With r²SCAN+rVV10, we obtain for monoclinic ScV$_3$O$_9$ (P2$_1$) a magnetic moment of 0.00 μ_B/atom. With r²SCAN, we obtain for orthorhombic MgRuO$_4$ (Cmmm) a ρ of 4.90 g/cc, a formation energy with respect to competing phases of 95 meV atom⁻¹ and an atomisation energy per atom of 4.78 eV per atom. With r²SCAN+U, we obtain for rhombohedral CdZn$_7$Ni$_8$O$_{16}$ (R$\bar{3}$m) a mean atomic volume of 9.7 Å³/atom. With r²SCAN, we obtain for SrTm2O4 (Pnma) a formation enthalpy of -3.74 eV per atom. With r²SCAN, we obtain for TiCoGe (P-62m) a formation enthalpy of -0.57 eV per atom. Calculations on orthorhombic V$_2$Al (Fmmm) with r²SCAN yield a compression modulus of 120 GPa. Calculations on orthorhombic SrEr$_2$O$_4$ (Pnma) with r²SCAN yield a formation enthalpy of -3.70 eV per atom. Calculations on a (130) slab of orthorhombic Hf$_3$Co$_2$Si$_3$ (Cmcm) with r²SCAN yield a surface formation energy of 2.09 J/m^2. Calculations on a (111) slab of tetragonal VCrIr$_2$ (P4/mmm) with r²SCAN yield a ΔE$_{ads}$ of undissociated H$_2$O at the r²SCAN level of -0.80 eV. With r²SCAN, we obtain for a neutral Mg vacancy in rhombohedral Bi$_2$MgSnO$_6$ (R3) a change in net magnetic moment per vacancy of 0.00 μB. With HSE, we obtain for BaP10 (Cmc21) a formation enthalpy of -0.33 eV per atom. With r²SCAN+rVV10, we obtain for a (111) slab of cubic Ti$_3$Cd (Pm$\bar{3}$m) a surface formation energy of 2.04 J/m^2. With r²SCAN, we obtain for orthorhombic TmCuGa (Pnma) a mean energy for a set of vacant lattice sites of 1.89 eV. Calculations on Fe2WO6 (P42/mnm) with r²SCAN+U+rVV10 yield a mean atomic volume of 10.7 Å³/atom. When Fe2WO6 (Pbcn) is measured, the volume is 10.59 Å³/atom (diffraction). Calculations on the (10-10) surface of PtPb (P63/mmc) with r²SCAN yield a ΔE_H* (r2SCAN) of -0.38 eV, a ΔE_S* (r2SCAN) of -0.47 eV and a difference in adsorption energies (H minus S) at the r²SCAN level of 0.09 eV. With r²SCAN, we obtain for CsCl-type ScRh a shear modulus G of 65 GPa and a Young's modulus E of 171 GPa.